At the DFT (r2SCAN) level, TlSc2F7 (I4/mmm) shows a magnetic moment per atom of 0.0 μB/atom.
According to DFT (r2SCAN), MgFe2Ni6Ge4 (P6/mmm) has a ρ_calc of 7.76 g/cm³, an energy relative to the most stable decomposition products of 132 meV/atom, an E_coh of 4.32 eV/atom and a Fermi-level density of states of 0.46 per eV per atom.
According to DFT (r2SCAN), ScTiSi (P4/nmm) has a magnetic moment per atom of 0.2 μB/atom.
At the HSEsol level, sodium lutetium sulfide (R-3m) shows a calculated direct band gap of 4.21 eV, a ρ_calc of 5.12 g/cm³ and an energy relative to the most stable decomposition products of -174 meV/atom.
At the DFT (r2SCAN) level, NiPd3 (R-3m) shows a volume per atom of 14 Å3/atom.
According to DFT (r2SCAN), WBO4 (I41/a) has a calculated energy gap of 1.5 eV.
According to r2SCAN+U, BeCoF5 (C2/c) has a calculated energy gap of 2.4 eV.
According to hybrid DFT (HSE06), KVWCl6 (P1) has a volume per atom of 30 Å3/atom.
According to DFT (r2SCAN), ScMn2Sn (Fm-3m) has a magnetic moment per atom of 0.0 μB/atom.
According to DFT (r2SCAN), BaMg3ThN4 (R-3m) has a heat of formation of -1.0 eV/atom.
According to DFT (r2SCAN), ZnAl2S4 (R3m) has a ρ_calc of 2.98 g/cm³, an energy relative to the most stable decomposition products of 121 meV/atom and an E_coh of 4.01 eV/atom. As measured, ZnAl2S4 (wurtzite, P63mc) has a density of 2.65 g/cm³ (experimental density).
At the DFT (r2SCAN) level, Na4W5O16 (I4/mmm) shows a ρ_calc of 7.01 g/cm³, an energy relative to the most stable decomposition products of 45 meV/atom, an E_coh of 5.88 eV/atom and a Fermi-level density of states of 0.15 per eV per atom.
At the DFT (PBE) level, lanthanum digermanide (P-3m1) shows a heat of formation of -0.7 eV/atom.
According to r2SCAN+rVV10, K2MnBr6 (Fm-3m) has a ρ_calc of 3.89 g/cm³ and an E_coh of 2.93 eV/atom.
At the r2SCAN+rVV10 level, VReCl6 (P31m) shows a magnetic moment per atom of 0.0 μB/atom.
At the DFT (PBE) level, KPb2F5 (I4/mcm) shows a magnetic moment per atom of 0.0 μB/atom.
At the r2SCAN+rVV10 level, BaPb3 (R-3m) shows a heat of formation of -0.5 eV/atom. Measurements on it find a formation enthalpy of -176 kJ/mol, or -0.456 eV/atom.
At the r2SCAN+rVV10 level, CsSrBrCl2 (Cmcm) shows a heat of formation of -2.5 eV/atom.
According to DFT (r2SCAN), LaTiSbO6 (C2) has a magnetic moment per atom of 0.0 μB/atom.
According to r2SCAN+rVV10, CaCdSi (Pnma) has a volume per atom of 22 Å3/atom.
According to DFT (r2SCAN), Ba2CePtO6 (Fm-3m) has a volume per atom of 15 Å3/atom. As measured, it has a volume of 14.86 Å³/atom (diffraction).
At the r2SCAN+U level, Cr3TiO4 (Cmmm) (remark: the magnetic order is undecided) shows a largest atomic magnetic moment of 2.88 μ_B, a saturation magnetization of 0.24 T and an energy gain of the FM state over the most stable alternative spin configuration of -93 meV per magnetic atom.
At the HSEsol level, Li6TeS2 (P-62m) shows a calculated energy gap of 3.7 eV.
At the r2SCAN+rVV10 level, TlSbSe2 (P-1) shows a compression modulus of 26 GPa.